Simulation summary

Compound & Space group & Case & expt. & Method & Volume [Å³/atom] \\
\hline
MgBeGe2P4 & I-4 & -2.4% biaxial strain in the (001) plane & - & DFT (r2SCAN) & 19.2 \\
Ga2GeSe & I-42d & - & - & r²SCAN+D3(BJ) & 23.4 \\
ZnTeO4 & P2/c & at 12 GPa & - & DFT (r2SCAN) & 10.4 \\
Mg2Sn2P3As & C2 & +2.25% biaxial strain in the (001) plane & - & DFT (r2SCAN) & 26.3 \\
PdSbAs & Pmn21 & - & - & hybrid DFT (HSE06) & 21.0 \\
ordered Mg0.2Zn0.8O & I4/mmm & - & - & DFT-PBEsol & 9.6 \\
Pt3AuInSn & P3m1 & - & - & DFT (r2SCAN) & 17.4 \\
LaYRu4 & F-43m & - & - & DFT (r2SCAN) & 18.3 \\
In2Al2Sb3As & R3m & - & - & DFT (r2SCAN) & 30.5 \\
hcp cadmium metal & - & -0.75% uniaxial strain along [11-20] & unstrained Cd (P63/mmc): volume = 21.59 Å³/atom (diffraction) & MACE-MPA-0 (machine-learned potential) & 23.0 \\
half-Heusler MgPtSn & - & - & - & DFT (LDA) & 20.2 \\
PbHg4Te5 & Imm2 & - & - & DFT (r2SCAN) & 37.7 \\
AgInTe2 (silver indium telluride) & P-4m2 & - & AgInTe2 (I-42d): volume = 33.02 Å³/atom (diffraction) & LAK & 36.3 \\
GaAl2BP4 & Pmm2 & at 3 GPa & - & DFT-PBEsol & 17.4 \\
NbRu2RhAl2 & P2/m & - & - & MACE-MPA-0 (machine-learned potential) & 14.5 \\
AuPd & Pmmn & - & - & MACE-MPA-0 (machine-learned potential) & 16.7 \\